With HISS, we obtain for YAP (YAlO3) a volume of 10.0 Å³/atom. In experiments on YAlO3 (P63/mmc), the volume is 12.34 Å³/atom (diffraction).
With OFR2, we obtain for Si5C in I-4m2, no. 119 a volume of 16.4 Å³/atom.
Calculations on Y2Sc in Cmcm with LDA yield a volume of 27.3 Å³/atom.
With HSEsol, we obtain for AlB2-type TiB2 in P6/mmm, no. 191 ((10-10) in-plane biaxial strain of -1.2%) a volume of 8.1 Å³/atom. As measured, unstrained TiB2 (P6/mmm) has a volume of 8.59 Å³/atom (diffraction).
With r2SCAN, we obtain for Sb2B3P4As in R3m, no. 160 a volume of 18.4 Å³/atom.
With PET-OMat-S (machine-learned potential), we obtain for HfZrMoIr in F-43m, no. 216 a volume of 17.8 Å³/atom.
With TM, we obtain for A15 Mo3Sn a volume of 16.4 Å³/atom.
With PET-MAD-S 1.6+D3(BJ) (machine-learned potential), we obtain for 2H-CrS2 in P63/mmc a volume of 16.4 Å³/atom.
With r2SCAN, we obtain for V2NiPd5 in I4/mmm, no. 139 (remark: doubtful) a volume of 14.1 Å³/atom.
With PBEsol, we obtain for InGa2NPAs in P1, no. 1 a volume of 19.0 Å³/atom.
With GFN1-xTB (tight binding), we obtain for AlB3N4 in P-43m (-3% uniaxial strain along [111]) a volume of 7.1 Å³/atom.
Calculations on Hf4ZrRh in P4/mmm, no. 123 with PET-OMat-S (machine-learned potential) yield a volume of 20.8 Å³/atom.